GaP (R-3m, no. 166), -1.5% (0001) biaxial strain | GW (G0W0@PBE) | calculated minimum direct energy gap: 1.885 eV [measured: unstrained GaP (zincblende, F-43m): smallest direct gap = 2.78 eV (300 K)]
rutile HfO2 (P4_2/mnm, no. 136), +3% uniaxial strain parallel to [110] | GLLB-SC | calculated minimum direct energy gap: 6.781 eV [measured: unstrained HfO2 (monoclinic, P21/c): smallest direct gap = 5.61 eV (powder, 300 K, diffuse reflectance)]
HfZrO4 (Pmmn, no. 59), -1.5% (001) biaxial strain | PBE0@PBE | calculated minimum direct energy gap: 7.118 eV
SbAsN2, nanosheet | PW91 | calculated minimum direct energy gap: 1.855 eV
Cs2PdC2 (P-3m1) | GW (G0W0@LDA) | calculated minimum direct energy gap: 2.370 eV
CaF2 (Fm-3m), +1.5% uniaxial strain along [110] | PBE | calculated minimum direct energy gap: 7.288 eV [measured: unstrained CaF2 (fluorite, Fm-3m): smallest direct gap = 11.7 eV (single crystal, Γ15-Γ1 interband transition, above exciton peak, reflection spectra)]
ScGaO3 (Pm-3m, no. 221) | GW (G0W0@PBE) | calculated minimum direct energy gap: 3.619 eV
GeSi3O8 (Cmmm, no. 65), +3% biaxial strain in (001), no Poisson relaxation | HSE06@PBE | calculated minimum direct energy gap: 5.279 eV
Lu2AsPO8 (I-4m2, no. 119) | PBE0@PBE | calculated minimum direct energy gap: 7.103 eV
Ge3Si5 (Cmm2, no. 35) | HSEsol | calculated minimum direct energy gap: 0.881 eV
InGa3SeS3 (P3m1, no. 156), -0.8% (0001) biaxial strain | GW (G0W0@PBE) | calculated minimum direct energy gap: 2.231 eV
10H-SiC (P3m1, no. 156), -3.6% uniaxial strain parallel to [0001] | PBEsol0 | calculated minimum direct energy gap: 4.803 eV [measured: unstrained SiC (cubic, F-43m): smallest direct gap = 6.0 eV (300 K)]